Simulation summary

Formula & Symmetry & System & experimental value & Functional & Result \\
\hline
titanium vanadium oxide (TiVO3) & R3c, #161 & -2.4% biaxial strain parallel to (11-20) & - & PBE & maximum site-projected spin moment 1.415 μ_B; direction-averaged in-plane stress σip (positive for tension) -4.956 GPa \\
β-Si3N4 & - & (0001)-plane biaxial strain: -2.4%, cell clamped out of plane & - & r2SCAN & strain energy 24.75 meV/atom; direction-averaged in-plane stress σip (positive for tension) -16.58 GPa \\
Mg2GeO4 & Fd-3m, #227 & +1% biaxial strain parallel to (110) & unstrained Mg2GeO4 (spinel, Fd-3m): density = 4.38 g/cm³ & PBEsol & ρ 4.305 g/cc; average nearest-neighbour interatomic distance 1.874 Å; shortest center-to-vertex distance in the O coordination polyhedron 1.794 Å; longest O bond length in the first coordination shell 1.797 Å; strain perpendicular to the (110) plane -0.594 % \\
chromium oxide (CrO) & P4_2/mmc, #131 & - & - & PBEsol & maximum site-projected spin moment 3.019 μ_B \\
K2MgH4 & I4/mmm & +3.6% biaxial strain in the (001) plane & unstrained K2MgH4 (I4/mmm): a = 4.036, c = 13.592 Å (diffraction) & PBEsol & unit-cell parameter a 4.135 Å; cell parameter along the c axis 13.18 Å; ρ 1.570 g/cc; average nearest-neighbour interatomic distance 2.218 Å; shortest center-to-vertex distance in the H coordination polyhedron 1.972 Å; longest H bond length in the first coordination shell 2.068 Å \\
wurtzite InP & - & +3.6% strain along [0001], no Poisson relaxation & - & Vashishta (force field) & strain energy 13.43 meV/atom; uniaxial normal stress (compression negative) 4.528 GPa \\
tantalum vanadium oxide (TaVO5) & Pmm2, #25 & applied [010]–[001] shear of +3% & - & LDA & mh* (harmonic average over directions) 2.329 m_0 \\
trigonal Te & P3221 & - & - & PET-OMat-S (machine-learned potential) & lowest Γ-point phonon frequency excluding acoustic modes (imaginary reported as negative) 78.83 cm^-1 \\
cerium phosphide (CeP) & Fm-3m, #225 & - & volume = 25.63 Å³/atom (diffraction) & PBE+D3 & atomic volume 23.8 Å³ per atom \\
iron niobium oxide (FeNbO4) & Cmmm, #65 & antiferromagnetic order between adjacent (001) planes & - & PBEsol & maximum site-projected spin moment 3.817 μ_B; E − EFM (reference started ferromagnetic) -103.8 meV per Fe atom \\
hafnium zirconium vanadium nitride (HfZrVN3) & P3m1, #156 & - & - & PET-OMat-S (machine-learned potential) & ΔHf -1.52 eV per atom \\
ZrVSe4 & Pc & -2.4% biaxial strain in the (001) plane & - & SevenNet-0 (machine-learned potential) & atomic volume 21.4 Å³ per atom \\